DFT results

[HSE06] K2MnV2O7 (No. 136): calculated band gap Eg = 3.6 eV
[DD-r²SCANH with spin-orbit coupling] Mg2Ga2(CN2)5 (P-1): calculated band gap Eg = 5.5 eV
[r2SCAN] Sn2IrO6 (No. 136): calculated band gap Eg = 0.3 eV
[HSE06] BN (No. 223): calculated band gap Eg = 2.9 eV [measured: BN (phase not stated): band gap 6.4 eV (300 K, indirect)]
[DD-r²SCANH with spin-orbit coupling] Rb2MgCl4 (Pnma): calculated band gap Eg = 9.1 eV
[HSEsol] BeB2S4 (No. 82): calculated band gap Eg = 3.1 eV
[HSE06] MgGeN2 (No. 92): calculated band gap Eg = 4.0 eV [measured: MgGeN2 (Pna21): band gap 4.28 eV (film, optical transmittance)]
[r²SCANh] Li3MnAl3O8 (R-3m): calculated band gap Eg = 4.3 eV
[r2SCAN] Hf3TiN4 (R-3m): calculated band gap Eg = 0.0 eV
[r²SCAN+rVV10] La16As2O16Te3Se2 (No. 71): calculated band gap Eg = 1.5 eV
[HSE06] kyanite (Al2SiO5): calculated band gap Eg = 7.7 eV [measured: band gap 9.4 eV (kyanite, 300 K, normal-incidence specular reflectance)]
[GW (G0W0 from r²SCAN)] SiC (P63): calculated band gap Eg = 3.7 eV [measured: SiC (phase not stated): band gap 3.3 eV]
[PBEsol] Mg3GaN (No. 221): calculated band gap Eg = 0.0 eV
[r2SCAN] LiCaCuSiS4 (Pc): calculated band gap Eg = 2.7 eV
[r²SCAN+rVV10] RbKHgGe (No. 40): calculated band gap Eg = 0.3 eV
[HSE06] Ca2Cu2OI5 (No. 12): calculated band gap Eg = 2.7 eV
[r²SCAN+rVV10] TlBiS4 (No. 73): calculated band gap Eg = 0.5 eV
[r2SCAN] Hf3ZrO8 (P1): calculated band gap Eg = 4.7 eV
[r²SCAN+rVV10] W3MoTe2Se6 (No. 160): calculated band gap Eg = 1.1 eV
[r2SCAN] Li2ZrBi2 (P-3m1): calculated band gap Eg = 0.0 eV
[G0W0 with spin-orbit coupling] TlIn5P6 (No. 157): calculated band gap Eg = 1.1 eV
[r²SCAN0] Rb2Si4O9 (No. 2): calculated band gap Eg = 7.1 eV
[HSE06] Ba5Sn6O15 (No. 164): calculated band gap Eg = 2.6 eV
[r²SCAN+U] Y2Cu2O5 (Pmmn): calculated band gap Eg = 1.2 eV
[r2SCAN] Mg3Bi2 (No. 137): calculated band gap Eg = 0.7 eV [measured: Mg3Bi2 (amorphous): optical gap 0.15 eV (film, possibly lowered by composition fluctuations, optical measurements)]
[rev-vdW-DF2] TlPb2As2 (No. 166): calculated band gap Eg = 0.0 eV
[HSE06] MgCdSe4 (No. 148): calculated band gap Eg = 2.0 eV
[r²SCAN+rVV10] K2AgGaH6 (No. 225): calculated band gap Eg = 0.0 eV
[HSE06] ZnInON (No. 29): calculated band gap Eg = 1.3 eV
[HSE06] MgGa2SiN4 (No. 121): calculated band gap Eg = 4.2 eV
[r2SCAN] Ti4Pd (No. 139): calculated band gap Eg = 0.0 eV
[r2SCAN] TiTaRe2 (No. 156): calculated band gap Eg = 0.0 eV